First-principles data

According to DFT (PBEsol), LiNbO3-type zinc metatitanate (uniaxial strain ∥ [11̄00]: -1.6%) has a volume of 10 Å³/atom.
At the PET-OMat-S (machine-learned potential) level, MgWSe4 in P2/c (remark: without LO-TO splitting) shows a top optical phonon of 258 cm-1.
According to hybrid DFT (HSE06), CaCu₂SeS in C2/m has a volume of 19 Å³/atom.
At the DFT (PBEsol) level, Li₂InGaO₄ in I4̄ shows a bulk modulus of 82 GPa.
According to EAM (force field), WPtAg in P4/nmm has a volume of 16 Å³/atom.
In the lab, unstrained MgGeO3 (Pbca) shows a static permittivity of 6.8 (polycrystal, microwave dielectric measurement). At the r2SCAN+D3(BJ) level, ilmenite-type MgGeO3 in R-3 (-3% uniaxial strain along [0001]) shows a static permittivity of 10.
At the PET-OMat-S (machine-learned potential) level, AlCo₆P₄ in P6̄m2 shows a shear modulus (Hill average) of 78.52 GPa, a Young's modulus (Hill average) of 209.1 GPa, an elastic constant C11 of 339.4 GPa, an elastic constant C12 of 141.1 GPa, an elastic constant C13 of 154.5 GPa and an elastic constant C33 of 282.4 GPa.
At the DFT (PBEsol) level, FeGa₂Si in P6₃/mmc ((0001) plane strained biaxially by -3.6%, remaining dimensions unchanged) shows a density of states within about 0.2 eV of the Fermi level of 0.375 states/eV per atom, an energy relative to the unstrained cell of 47.14 meV/atom and a mean in-plane stress, positive in tension of -17.48 GPa.